DFT results

θ-Al2O3, -1.6% (001) biaxial strain by rigid-ion Morse (force field) -> cell volume per atom 8.8 Å3/atom; vs observed: unstrained Al2O3 (C2/m): volume 9.37 Å³/atom (diffraction)
orthorhombic N2VW (No. 25) by r2SCAN -> DOS within ~0.2 eV of E_F 0.467 states/eV per atom, avg. Fermi velocity v_F 3.943 10⁵ m/s
rock-salt SrTe (Fm-3m), -1.6% biaxial strain in the (001) plane by PBE (remark: doubtful) -> electron band mass 0.31 m_0
Al4TeSeS2 (P3m1) by rVV10 -> calculated energy gap 0.73 eV
scheelite GeO4Th, +1.5% (001) biaxial strain by PBEsol -> energy difference ΔE with respect to the unstrained lattice 5.315 meV atom⁻¹, mean in-plane stress σ_∥ (positive = tensile) 4.447 GPa
orthorhombic AlCdInO4 (No. 74), +4.5% (001) biaxial strain by PBE -> calculated energy gap 1.20 eV
tetragonal C2Na5NiS (No. 123), in the unit cell of Na5NiSO2 by LDA -> largest single-site spin moment (m_max) 0.480 μ_B
orthorhombic SiZr (No. 65) by PBEsol -> cell volume per atom 17.7 Å3/atom; vs observed: SiZr (Cmcm): volume 17.49 Å³/atom (diffraction)